DFT results

| Crystal | Space group | System | Functional | Remark | Result | measured |
|---|---|---|---|---|---|---|
| LiCoNbO₄ | P4₃22, no. 95 | - | r2SCAN | - | largest atomic spin magnetic moment 2.552 μ_B | - |
| VOTe | Cmmm | on the lattice of TaOTe | PBE | doubtful | largest atomic spin magnetic moment 1.607 μ_B | - |
| EuCo₂Al₉ | P6/mmm, no. 191 | - | PBEsol | - | largest atomic spin magnetic moment 6.745 μ_B | - |
| chromium sulfur bromide | - | nanosheet, +2.4% uniaxial strain in its plane, at right angles to a shortest lattice vector, other dimensions held | PBE+U | - | largest atomic spin magnetic moment 2.987 μ_B | - |
| LiCoMnO₃ | P1̄, no. 2 | - | r2SCAN | - | largest atomic spin magnetic moment 3.660 μ_B | - |
| Cu₂Fe₄V₆O₁₇ | Cm, no. 8 | - | r2SCAN | - | largest atomic spin magnetic moment 3.600 μ_B | - |
| Li₂FeP₂S₆ | P312, no. 149 | +1% biaxial strain in the (0001) plane | PBEsol | - | largest atomic spin magnetic moment 3.231 μ_B; energy relative to the unstrained structure 1.387 meV/atom; half-trace of the in-plane stress tensor (compression negative) 1.322 GPa | - |
| Ni₉Zn₃O₁₆ | C2, no. 5 | - | r2SCAN | - | largest atomic spin magnetic moment 1.610 μ_B | - |
| manganese aluminum | Pm3̄m, no. 221 | - | r2SCAN | not the ground state | largest atomic spin magnetic moment 3.155 μ_B | MnAl (τ, P4/mmm): ordered moment 1.94 μB (for Mn) |
| MnNiC2O6 | R-3 | - | r2SCAN+rVV10 | - | largest atomic spin magnetic moment 4.208 μ_B | - |
| Gd₂Fe₂₁B₆ | Fm3̄m, no. 225 | - | PBE+U | - | largest atomic spin magnetic moment 7.070 μ_B | - |
| LiLaV3O8 | P3 | - | r2SCAN | - | largest atomic spin magnetic moment 1.010 μ_B | - |
| nickel dichloride | - | nanosheet, on the lattice of ZnCl2 | HSE06 | - | largest atomic spin magnetic moment 1.633 μ_B | - |
| tetragonal strontium nickel tungstate | - | - | PBE0 | not the ground state | largest atomic spin magnetic moment 1.738 μ_B | ordered moment 1.9 μB (tetragonal B-site ordered double perovskite, for Ni, 1.5 K, neutron powder diffraction) |
| NdFeNi₄ | P6̄m2, no. 187 | at 8 GPa | PBEsol | - | largest atomic spin magnetic moment 2.772 μ_B | - |
| Mn₃Cu₃GaO₈ | C2/m, no. 12 | - | PBE+U | - | largest atomic spin magnetic moment 3.920 μ_B | - |